First-principles data

hybrid DFT (HSE06) predicts that AgScTe2 [R3m] has a unit cell dimension a of 4.253 Å, a c-axis lattice parameter of 22.46 Å, a volumetric mass density of 5.776 g/cm3, a mean nearest-neighbor separation of 2.807 Å and a separation of the closest pair of atoms of 2.724 Å.
Measurements on bulk Yb3AuIn3Ge2 (P-62m) find a band gap of 0 eV (metallic, no gap). GAM predicts that the (10-10) surface of Yb3AuIn3Ge2 [P-62m] (12.6 Å film) (remark: 4f levels left out) has a calculated energy gap of 0.0 eV.
DFT (PBEsol) gives a hafnium digermanide(100) slab [Cmcm] (thickness t = 3.8 Å) an E_surf of 1.7 J m-2.
HISS gives a neutral Ni-on-P antisite in Ba2NiP [R3m] (28-atom cell) an electronic density of states near the Fermi level (within about 0.4 eV) of 0.421 states/eV per atom.
In experiments on TeO2 (P41212), the band gap is 3.69 eV (powder, 295 K, diffuse reflectance). HISS predicts that alpha-tellurium dioxide has a calculated max. energy gap near EF of 4.871 eV and a calculated energy gap between occupied and unoccupied states of 4.871 eV.
DFT (PBEsol) predicts that L12 Pd3V has a unit cell dimension a of 3.837 Å.
PBEsol+D3(BJ) predicts that neutral aluminum on the indium site in AlInZr6 [Pm-3] (32-atom host supercell, chemical potentials taken from the elemental phases) has a ΔEf of 0.1 eV.
r2SCAN+SOC predicts that Hf substituting for Ti (8-fold site) in Ti5NiSb3 [P63/mcm] (1 in 20) (remark: doubtful: it includes the strain energy of another functional's geometry) has a substitution energy E_sub of 0.3 eV.
hybrid DFT (HSE06) gives neutral carbon on the aluminum site (3-fold site) in Al3C3Gd [P63/mmc] (42-atom supercell) an electronic density of states near the Fermi level (within about 0.4 eV) of 0.060 states/eV per atom, an electron spin polarization in an energy window around EF of 39.37 %, a total spin moment ms of the cell of 42.85 μB and a largest atomic spin magnetic moment of 7.023 μB.
rVV10 predicts that MoS3SeTa [P1] has a unit cell dimension a of 3.331 Å, a lattice parameter b of 5.778 Å and a c-axis lattice parameter of 12.89 Å.
DFT (r2SCAN) gives antimony incorporated on the tellurium sublattice (site 2 of 2) in KTe2Zr [R3m] (1 out of 14) an electronic density of states near the Fermi level (within about 0.4 eV) of 0.524 states/eV per atom.
HSE06+D3 predicts that titanium dichloride [C2/m] has a calculated minimum direct band gap of 0.950 eV.
DFT (PBEsol) predicts that Pd6STe5 [R32] has a V/N of 20 Å3/atom.
BEEF-vdW predicts that Co4Fe6NiPd [P2/m] has an electronic density of states near the Fermi level (within about 0.4 eV) of 0.930 states/eV per atom, an electron spin polarization in an energy window around EF of -69.74 % and a largest atomic spin magnetic moment of 2.767 μB.
PET-OMat-S (machine-learned potential) predicts that a Fe3Hf4Mn(110) slab [P4/mmm] (thickness t = 8.8 Å) has an E_surf of 2.1 J m-2.
MEAM (force field) predicts that a Fe5MnNi4(110) slab [P4mm] (thickness t = 5.2 Å) has an E_surf of 2.1 J m-2.
r2SCAN+D4 predicts that an AgCd2GaSe4(010) slab [Cm] (thickness t = 4.2 Å) has an E_vac − E_VBM of 5.8 eV.
DFT (r2SCAN) predicts that chromium incorporated on the copper sublattice in Cu2NiTe4Zn [I-42m] (1 out of 8) (remark: doubtful) has an electron spin polarization in an energy window around EF of -14.73 % and a largest atomic spin magnetic moment of 3.519 μB.
DFT (r2SCAN) predicts that a (001)-oriented film of InTe4Y5 (~9 Å thick, indexed on the ordered crystal's axes) has an electron work function of 3.1 eV.
DFT (r2SCAN) predicts that AsNiZn [P4/nmm] has an electronic density of states near the Fermi level (within about 0.2 eV) of 0.428 states/eV per atom.
DFT (PBEsol) gives CdHg2Se5Zn2 [R3m] a C44 of 15.83 GPa, a Poisson's ratio (Hill) of 0.354, an aggregate compressional wave velocity VP of 3.452 km s⁻¹, an aggregate shear-wave velocity VS of 1.642 km s⁻¹ and an elastic Debye temperature θD of 185.6 K.
r2SCAN+SOC predicts that nitrogen incorporated on the carbon sublattice (next to 3 Ta and 3 Ti) in AlC2TaTi2 [P-3m1] (1 out of 16) has an electronic density of states near the Fermi level (within about 0.4 eV) of 0.321 states/eV per atom.
DFT (r2SCAN) predicts that Sn substituting for As in CuCoAs [P4/nmm] (1 in 8) has an electronic density of states near the Fermi level (within about 0.4 eV) of 0.576 states/eV per atom.
DFT (PBEsol) gives a Ga4InPSb4(11-20) slab [R3m] (thickness t = 8.6 Å) a calculated minimum direct band gap of 0.914 eV.